Computed values

Compound & Symmetry & Case & expt. & Method & Remark & Result \\
\hline
melilite-type Be$_{2}$Pr$_{2}$GeO$_{7}$ & - & - & a = 7.611, c = 4.919 Å (diffraction) & PBEsol & not the ground state & lattice parameter a 7.540 Å; cell parameter along the c axis 4.893 Å; density 5.784 g/cc; mean nearest-neighbour distance 1.763 Å; smallest interatomic separation 1.573 Å \\
Cu3Au-type CrPt$_{3}$ & - & - & a = 3.873 Å (diffraction) & r2SCAN & - & lattice parameter a 3.894 Å \\
Nb1 S3 Se1 Sn1 & Pm & - & - & r2SCAN+D3(BJ) & - & lattice parameter a 5.869 Å; unit cell dimension b 3.566 Å; cell parameter along the c axis 6.550 Å; density 4.686 g/cc; mean nearest-neighbour distance 2.495 Å; average S nearest-neighbor distance 2.458 Å \\
Au2 K4 P1 Sb1 & Amm2 & - & - & HSE06 & - & lattice parameter a 6.543 Å; unit cell dimension b 10.24 Å; cell parameter along the c axis 7.611 Å; density 4.579 g/cc; mean nearest-neighbour distance 2.935 Å; mean separation ⟨d⟩ between antimony and its 2 closest neighbors 2.664 Å \\
O3 Te1 & R$\bar{3}$c & Ta incorporated on the Te sublattice (TaTe), on 1 of 8 sublattice sites & - & r2SCAN & - & lattice parameter a 4.991 Å; cell parameter along the c axis 13.17 Å; mean distance between the dopant and its 6 nearest neighbours 1.956 Å; ΔV$_{atom}$/V$_{atom}$ 2.595 % \\
BaSrSe2O8 & R-3 & - & - & HSE06 & - & lattice parameter a 5.359 Å; cell parameter along the c axis 23.35 Å \\
Al2 Br1 I1 Te2 & Cm & Bi incorporated on the Te sublattice (BiTe) (site 1 of 2), on 1 of 12 sublattice sites & - & r2SCAN+D3(BJ) & - & lattice parameter a 15.60 Å; unit cell dimension b 4.046 Å; cell parameter along the c axis 7.368 Å; mean distance between the dopant and its 3 nearest neighbours 2.784 Å; ΔV$_{atom}$/V$_{atom}$ -0.312 % \\
Ca1 Mg1 P1 & I4/mmm & - & - & r2SCAN & - & lattice parameter a 4.128 Å; cell parameter along the c axis 14.95 Å \\